Compound, Space group, Functional, Result, experiment
orthorhombic As1 Hf1 Te1, Immm, DFT (r2SCAN), interband ε2 (3 eV) 11; interband ε2 (5 eV) 13, -
hexagonal Fe3 Si1, P6₃/mmc, DFT (r2SCAN), mean interband ε2 from 800 to 2500 nm 33, -
Ni6Co3S8, Imm2, DFT (r2SCAN), log moment slope with log volume 3.10; hydrostatic bulk modulus 92.5 GPa, -
trigonal Mo2 Ni1 P4 V1, P3̄m1, DFT (r2SCAN), plasma frequency 2.31 eV; rms Fermi velocity 2.90 ×10⁵ m/s; resistivity times mean free path 28.6 ×10⁻¹⁶ Ω m²; lowest plasma frequency 1.54 eV; highest plasma frequency 2.61 eV; resistivity times mean free path along best axis 22.3 ×10⁻¹⁶ Ω m², -
C8H13NO3S, P21, r²SCAN+rVV10 shifted to the HSE06 gap, refractive index at 589 nm (nearly perpendicular to the bc plane) 1.63; refractive index at 589 nm (along b) 1.65; refractive index at 589 nm (at 5° from c) 1.70, -
K2Na3Pb, R-3m, DFT (r2SCAN), volume 39.9 Å³ per atom, -
cubic Ni3 Rh1 Se4, P4̄3m, DFT (r2SCAN), net magnetic moment 0.00 μB per atom, -
tetragonal In4 Rh5 Sn1, P4/mmm, DFT (r2SCAN), resistivity times mean free path along worst axis 17.2 ×10⁻¹⁶ Ω m², -
orthorhombic S2 Sn1, Ibam, hybrid DFT (HSE06), calculated least direct gap 3.03 eV; calculated band gap with spin-orbit coupling 3.02 eV; calculated least direct gap with spin-orbit coupling 3.02 eV, "S2 Sn1 (2H polytype, hexagonal layered, P-3m1): band gap = 2.48 eV (single crystal, 0 K, FTIR optical absorption); S2 Sn1 (CdI2 type, P-3m1): smallest direct gap = 2.88 eV (single crystal, forbidden direct transitions, optical absorption)"
cubic Be13 Mg1, Fm3̄c, DFT (r2SCAN), absorption of a small sphere in water (400 to 700 nm) 12 μm²/μm³; absorption of a small sphere in water (700 to 1350 nm) 3.3 μm²/μm³, -
Ba4SbTe2I, P2/m, r²SCAN+rVV10, mean Bader charge (Ba) 1.38 e; mean Bader charge (Sb) -1.85 e; mean Bader charge (Te) -1.42 e; mean Bader charge (I) -0.83 e, -
orthorhombic Ce1 Zn2, Imma, DFT (r2SCAN), "electrons per atom (filled shells, Ce 5d) 2.9; band centre from the Fermi level (filled shells, Ce 5d) -1.80 eV; electrons per atom (filled shells, Ce 4f) 1.2; band centre from the Fermi level (filled shells, Ce 4f) -0.29 eV; electrons per atom (filled shells, Zn 3d) 9.9; band centre from the Fermi level (filled shells, Zn 3d) -7.21 eV", -